Computed values

According to PET-OMat-S+D3(BJ) (machine-learned potential), C4H5F3O3 in #2 has a cell volume per atom of 10.0 Å^3/atom. In experiments on it, the volume is 9.98 Å³/atom (100 K, diffraction).
At the r2SCAN meta-GGA level, CdAl4Sb4Se in R3m (+2.4% uniaxial strain along [11-20]) shows a cell volume per atom of 29.7 Å^3/atom.
At the r2SCAN+rVV10 level, BaMoO4 in #141 shows a cell volume per atom of 18.8 Å^3/atom. In experiments on BaMoO4 (I41/a), the volume is 16.67 Å³/atom (298 K, diffraction).
According to rSCAN, Au2CuSn in #225 (at 4 gigapascals) has a cell volume per atom of 17.1 Å^3/atom.
At the MACE-MPA-0 (machine-learned potential) level, Ru3Ni2Co2 in #12 shows a cell volume per atom of 12.4 Å^3/atom.
At the HSE06 hybrid DFT level, Ta6O in #12 shows a cell volume per atom of 16.4 Å^3/atom.
According to DFT (PBEsol), Ag2Te2Se in #12 has a cell volume per atom of 25.2 Å^3/atom.
At the BEEF-vdW level, Cs2CuAuC4 in #123 shows a cell volume per atom of 30.5 Å^3/atom.
According to HSE06 hybrid DFT, Al2GeS in I-42d (at 2 GPa) has a cell volume per atom of 21.3 Å^3/atom.
According to rev-vdW-DF2, TaTi2S4Se2 in P3m1 has a cell volume per atom of 20.5 Å^3/atom.
According to r2SCAN+rVV10, Ti5Mo4Al in #123 has a cell volume per atom of 15.7 Å^3/atom.
At the DFT (PBEsol) level, MnFe5GeGa in #38 (uniaxially strained by +0.5% along [010]) shows a cell volume per atom of 11.5 Å^3/atom.
According to rVV10, HgInTeI in P3m1 has a cell volume per atom of 37.7 Å^3/atom.
According to EAM (force field), Zr5Cu3 in #123 (+0.5% (001) biaxial strain) has a cell volume per atom of 19.1 Å^3/atom.
At the MACE-MPA-0 (machine-learned potential) level, Bi3O4I in #123 shows a cell volume per atom of 20.0 Å^3/atom.
According to r2SCAN+rVV10, SbGaSeTe2 in R3m (at 2 GPa) has a cell volume per atom of 26.8 Å^3/atom.
At the rVV10 level, 2H graphite (C) (uniaxially strained by +0.75% along [1-100]) shows a cell volume per atom of 8.9 Å^3/atom. When unstrained C (P63/mmc) is measured, the volume is 8.82 Å³/atom (diffraction).
According to rev-vdW-DF2, Sn2PtTe6 in P-3m1 has a cell volume per atom of 29.0 Å^3/atom.
At the HSE06 hybrid DFT level, In2Al4As5Sb in #156 (+0.5% (0001) biaxial strain) shows a cell volume per atom of 25.9 Å^3/atom.
At the r2SCAN meta-GGA level, Co6CuAg in Pmm2 (at 10 GPa) shows a cell volume per atom of 11.2 Å^3/atom.
According to PET-MAD-S 1.6+D3(BJ) (machine-learned potential), CuPt-ordered InGaP2 in R3m (R3m order with 50% unlike pairs) has a cell volume per atom of 22.6 Å^3/atom.
At the MACE-MPA-0 (machine-learned potential) level, LaF3 in #194 (uniaxially strained by +2% along [0001]) shows a cell volume per atom of 14.2 Å^3/atom. In the lab, unstrained LaF3 (P63/mmc) shows a volume of 13.70 Å³/atom (diffraction).
According to optPBE-vdW, Rh5Co in #164 has a cell volume per atom of 13.7 Å^3/atom.
At the MS-B86bl level, Ba4SbTe2Br in I4/mmm shows a cell volume per atom of 44.5 Å^3/atom.
According to r2SCAN meta-GGA, PbMn2Cl6 in #162 (uniaxially strained by -2% along [0001]) has a cell volume per atom of 25.4 Å^3/atom.
At the r2SCAN meta-GGA level, Cr2Ir in #63 (+3% (001) biaxial strain) shows a cell volume per atom of 13.0 Å^3/atom.
According to HSE06+D3, InSe in #12 (uniaxially strained by -2% along [100]) has a cell volume per atom of 28.8 Å^3/atom.
At the EAM (force field) level, D019 WCo3 (-1.2% (0001) biaxial strain) shows a cell volume per atom of 11.9 Å^3/atom. In experiments on unstrained WCo3 (P63/mmc), the volume is 11.69 Å³/atom (diffraction).
According to r2SCAN meta-GGA, La3Ni2Sn7 in #65 (uniaxially strained by -0.8% along [010]) has a cell volume per atom of 24.7 Å^3/atom.
At the HISS level, HfTiNi2Ge4 in P4mm shows a cell volume per atom of 14.9 Å^3/atom.
According to r2SCAN meta-GGA, YAg5Al2 in #139 has a cell volume per atom of 18.2 Å^3/atom.
At the DFT (PBEsol) level, 27H-SiC in #156 (+1% (0001) biaxial strain) shows a cell volume per atom of 10.5 Å^3/atom. In the lab, unstrained SiC (R3m) shows a volume of 10.33 Å³/atom (diffraction).